Heusler Ni2TiGa [Fm-3m] | DFT-LDA | formation enthalpy -0.60 eV atom⁻¹; vs lab value: formation enthalpy -170 kJ/mol, or -0.441 eV per atom (give or take 0.023, by high-temperature direct reaction calorimetry)
perovskite RbCoF$_3$ | vdW-DF2 | formation enthalpy -2.55 eV atom⁻¹
Bi2WO6 [Pca21] | r²SCAN0 | formation enthalpy -1.75 eV atom⁻¹; vs lab value: formation enthalpy -1441 kJ/mol, or -1.659 eV/atom (oxide-melt solution calorimetry)
KF [Fm-3m] | PBE0 | formation enthalpy -2.81 eV atom⁻¹; vs lab value: formation enthalpy -134.46 kcal/mol (rock-salt)
CaI$_2$ [P$\bar{3}$m1] | DFT (PBE) | formation enthalpy -1.65 eV atom⁻¹; vs lab value: formation enthalpy -535.9 kJ/mol (298 K)
full-Heusler Fe$_2$VSn, on the r2SCAN structure | RPA (remark: from white Sn) | formation enthalpy -0.05 eV atom⁻¹
NbAu2 [P6/mmm] | HSE06+D3 | formation enthalpy -0.17 eV atom⁻¹
ICl [P2$_1$/c] | optB86b-vdW | formation enthalpy -0.27 eV atom⁻¹; vs lab value: formation enthalpy -8.44 kcal/mol (α, 298 K)
FeB-type HfSi [Pnma] | r²SCAN+D4 | formation enthalpy -0.88 eV atom⁻¹; vs lab value: formation enthalpy -34 kcal/mol (298 K, listed as formation energy)
Sm$_4$GaSbS$_9$ [Aea2] | HSEsol | formation enthalpy -1.78 eV atom⁻¹
β-K$_3$AlF$_6$ | vdW-DF-cx | formation enthalpy -3.26 eV atom⁻¹; vs lab value: K3AlF6 (tetragonal, I41/a): formation enthalpy -3326.3 kJ/mol, or -3.4475 eV/atom (298 K)
NaYbS2 [R-3m] | vdW-DF3-opt2 | formation enthalpy -1.67 eV atom⁻¹
CoP2 [P21/c] | vdW-DF3-opt2 | formation enthalpy -0.61 eV atom⁻¹
IrGe [Pnma] | rev-vdW-DF2 | formation enthalpy -0.28 eV atom⁻¹; vs lab value: formation enthalpy -66.2 kJ/mol (by direct synthesis calorimetry)
KNbO$_3$ [Pm$\bar{3}$m] | vdW-DF3-opt2 | formation enthalpy -2.75 eV atom⁻¹; vs lab value: KNbO3 (orthorhombic perovskite, Amm2): formation enthalpy -1336 kJ/mol (powder, 298 K, oxide melt solution calorimetry with thermochemical cycle)
CsGdHgSe$_3$ [Cmcm] | rev-vdW-DF2 | formation enthalpy -1.27 eV atom⁻¹
AlB2-type HfB$_2$ [P6/mmm] | revTPSS | formation enthalpy -1.12 eV atom⁻¹; vs lab value: formation enthalpy -334.7 kJ/mol, or -1.156 eV/atom (hexagonal, 298 K)
bunsenite (NiO) | BLYP | formation enthalpy -0.73 eV atom⁻¹; vs lab value: formation enthalpy -240.6 kJ/mol (298 K, composition NiO1.005)
monoclinic TlGaSe2 [C2/c] | revPBE (remark: it relaxed far from the starting structure) | formation enthalpy -0.58 eV atom⁻¹
CsSc(SeO$_3$)$_2$ [Pnma] | PBE0 | formation enthalpy -1.80 eV atom⁻¹
calcite-type MgCO$_3$ | HSE06 hybrid DFT | formation enthalpy -2.12 eV atom⁻¹; vs lab value: formation enthalpy -1105 kJ/mol (298 K)
Ta$_2$NiS$_5$ [Cmcm] | r2SCAN meta-GGA | formation enthalpy -1.07 eV atom⁻¹
zircon LuVO$_4$ | LAK | formation enthalpy -3.28 eV atom⁻¹
LiSrAl3N4 [P-1] | B3LYP | formation enthalpy -1.38 eV atom⁻¹
pyrochlore Y$_2$Ti$_2$O$_7$ | PBE0 | formation enthalpy -3.52 eV atom⁻¹; vs lab value: formation enthalpy -3874 kJ/mol, or -3.65 eV/atom (298 K)
InGaO$_3$ II | LAK | formation enthalpy -2.06 eV atom⁻¹
Fe$_2$MnGa [Fm$\bar{3}$m] | PET-OMat (a learned potential that was trained on PBE), at its own relaxed structure and not DFT's (remark: in space group I4/mmm) | formation enthalpy -0.03 eV atom⁻¹
cubic perovskite CaTiO$_3$ | B3LYP | formation enthalpy -3.38 eV atom⁻¹; vs lab value: CaTiO3 (α): formation enthalpy -1658.5 kJ/mol, or -3.4379 eV/atom (298 K)
CsLu$_7$Se$_{11}$ [Cmce] | DFT (PBEsol) | formation enthalpy -1.79 eV atom⁻¹
rock salt LiH | revPBE | formation enthalpy -0.35 eV atom⁻¹; vs lab value: formation enthalpy -90.5 kJ/mol (rock-salt, 298 K)
orthorhombic BeSiN$_2$ | r²SCAN+D3 | formation enthalpy -1.45 eV atom⁻¹
B1 SrSe | rev-vdW-DF2 | formation enthalpy -2.14 eV atom⁻¹; vs lab value: formation enthalpy -385.8 kJ/mol (298 K)